[MACE-MPA-0 (machine-learned potential)] AlN, (10-10) plane strained biaxially by -1%: V/N = 10.5 Å³ per atom; vs lab value: unstrained AlN (P63mc): volume 10.43 Å³/atom (diffraction)
[DFT (LDA)] GeSi₅C₆ (P3m1): V/N = 10.5 Å³ per atom
[DFT-PBE] Li₂CuW₂O₈ (P-1), uniaxial strain ∥ [100]: -1.5%: V/N = 11.1 Å³ per atom; vs lab value: unstrained Li2CuW2O8 (P-1): volume 10.64 Å³/atom (diffraction)
[PET-OMat-S (machine-learned potential)] Th₃Ge₂ (P4/mbm), (001) plane strained biaxially by -0.75%: V/N = 26.5 Å³ per atom; vs lab value: unstrained Th3Ge2 (P4/mbm): volume 26.51 Å³/atom (diffraction)
[DFT-r2SCAN] TiSi₂O₆ (C222): V/N = 15.6 Å³ per atom
[EAM (force field)] FePtPdNi (Pmmm), (001) plane strained biaxially by +1%: V/N = 12.9 Å³ per atom
[DFT-r2SCAN] ZnSbPO (P4/nmm), at 3 GPa: V/N = 15.5 Å³ per atom
[SevenNet-0 (machine-learned potential)] ordered Hf₀.₅Ti₀.₅Si₀.₅Ge₀.₅O₄ (Imm2): V/N = 10.3 Å³ per atom